Computed values

SnZnTe2, two-dimensional structure, biaxially strained in plane by +3%; HSE06@PBE; calculated band-gap energy 1.50 eV
RhSn [P2_13, No. 198], uniaxially strained by -1% along [110]; DFT (PBEsol); calculated band-gap energy 0.00 eV
CaAl2HfO6 [I-42m, No. 121]; HSE06@PBE; calculated band-gap energy 4.99 eV
ordered In0.5Al0.5P [P-4m2, No. 115], uniaxially strained by +2% along [001]; HSE06 hybrid DFT; calculated band-gap energy 2.23 eV [experimental value: In0.5Al0.5P (alloy, F-43m): smallest direct gap = 2.61 eV (film, 6e+17 carriers per cm³, p-type cladding layer in laser structure, photoreflectance)]
Ge2N2O [Cmc2_1, No. 36]; AM05; calculated band-gap energy 2.51 eV
Pd3CoSe2Te2 [P3m1, No. 156]; DFT (PBE); calculated band-gap energy 0.00 eV
K2Mg3Ga3 [R3m, No. 160]; r2SCAN meta-GGA; calculated band-gap energy 0.00 eV
MgCu2-type SrAl2; optB88-vdW; calculated band-gap energy 0.00 eV
ordered Cd0.5Hg0.5Te [R3m, No. 160]; BLYP; calculated band-gap energy 0.00 eV
HfZrRu3N5 [Imm2, No. 44]; rSCAN; calculated band-gap energy 0.00 eV
stannite Cu2CdSiTe4 [I-42m], +1.6% uniaxial strain along [110]; DFT (PBEsol); calculated band-gap energy 0.28 eV
hexagonal lithium peroxide, +1.6% [11-20] uniaxial strain, lateral dimensions fixed; HSE06@PBE; calculated band-gap energy 4.23 eV [experimental value: unstrained LiO (P63/mmc): optical gap = 3.0 eV (powder, 295 K, UV/Vis diffuse reflectance)]
NaLaZr2O6 [Pmma, No. 51]; AM05; calculated band-gap energy 3.61 eV
HgCd5Se2Te4 [P3m1, No. 156]; HSE06 hybrid DFT; calculated band-gap energy 0.66 eV
SnSSe [P3m1], on the lattice of GeSSe; PBEsol0; calculated band-gap energy 1.45 eV [experimental value: SnSSe (alloy, P-3m1): band gap = 1.59 eV (nanostructure, diffuse reflectance)]
BiInS2Te [Imm2, No. 44]; HSE06 hybrid DFT; calculated band-gap energy 1.84 eV
akimotoite (magnesium metasilicate); DFT (PBEsol); calculated band-gap energy 5.93 eV [experimental value: MgSiO3 (enstatite, Pbca): band gap = 8.8 eV (300 K, normal-incidence specular reflectance)]
magnesium germanium nitride [R-3m, No. 166], -2% (0001) biaxial strain; vdW-DF-C09; calculated band-gap energy 2.21 eV [experimental value: MgGeN2 (Pna21): band gap = 4.28 eV (film, optical transmittance)]
CSi2O6 [C2]; GW (G0W0 from PBE); calculated band-gap energy 9.19 eV
A15 V3Al, spin-polarized, FM; r²SCAN+rVV10; calculated band-gap energy 0.00 eV [experimental value: V3Al (A15, Pm-3n): band gap = 0 eV (a metal, no gap)]
ordered InP0.125As0.875 [I-42m, No. 121], pressurized to 1 GPa; DFT-LDA; calculated band-gap energy 0.00 eV
Ca6PAs3 [R-3m]; DFT-LDA; calculated band-gap energy 0.85 eV
ordered Sn0.5Ge0.5O2 [I4_1md, No. 109], +3% biaxial strain parallel to (001), zero out-of-plane strain; DFT (PBEsol); calculated band-gap energy 0.63 eV
ordered Hf0.25Zr0.75O2 [P-4m2, No. 115]; GW (G0W0 from PBE); calculated band-gap energy 5.69 eV